According to DFT-r2SCAN, cubic Laves phase CaIr₂ has a modulus of elasticity in shear of 73 GPa and a Young's modulus of elasticity of 193 GPa. According to r²SCAN+rVV10, the (001) surface of SbPO4 in P21/m has a γ_surf of 0.29 J/m². According to DFT-r2SCAN, LuNiSn2 in Cmcm (no spin) has a theoretical density of 9.19 g/cm^3, a cohesive energy of 4.27 eV per atom and a density of states at the Fermi level of 0.335 per eV per atom. At the r²SCAN+rVV10 level, CaCl₃Na in R-3 shows a compression modulus of 28 GPa. According to the RPA on the volume (on r²SCAN's orbitals), α-NaMnO2 in C2/m has a volume in the random-phase approximation of 10.75 Å³/atom. When it is measured, the volume is 10.70 Å³/atom (diffraction). At the DFT-HSE06 level, CaO in Pm-3m shows a computed smallest direct gap of 4.83 eV. Measurements on CaO (NaCl structure, Fm-3m) find a smallest direct gap of 6.88 eV (2 K, at X). At the r²SCAN+U level, MnFe3O5 in Cmcm shows an energy lowering from the trial's own spin structure to the most stable one found, whether collinear or non-collinear of 5.5 meV per magnetic atom, an energy gain of noncollinear order at fixed geometry of 6.2 meV per magnetic atom, an angle between the closest noncollinear magnetic moments of 142 degrees, a noncollinear stabilization energy relative to the most stable collinear configuration of 5.5 meV per magnetic atom, an E(lowest coplanar or collinear) − E(noncoplanar) of 0.0 meV per magnetic atom and an energy gain of the most stable spin configuration, collinear or otherwise, over ferromagnetic alignment of 117 meV per magnetic atom. According to DFT-r2SCAN, L10 MnPd in P4/mmm has a maximum local magnetic moment of 4.12 μB, a magnetization of 0.00 T, an absolute DOS spin polarization at EF of 0.00 % and a FM stabilisation energy against the most favourable competing order of -162 meV per magnetic atom. As measured, MnPd (CuAuI type, P4/mmm) has an ordered moment of 4.4 μB (for Mn, 298 K, neutron diffraction). At the DFT-r2SCAN level, perovskite O₃PrV shows a mean atomic volume of 11.9 Å³/atom. When O3PrV (Pm-3m) is measured, the volume is 11.77 Å³/atom (diffraction). According to r²SCAN+U+rVV10, F₄NaTi in Pbcn has a magnetic moment per atom of 0.00 μB/atom. According to DFT-HSE06, B₂Li₂S₅ in Cmcm has a computed band gap of 3.45 eV. According to DFT-HSE06, AgF₅Li₂ in C2/m has a computed smallest direct gap of 1.70 eV.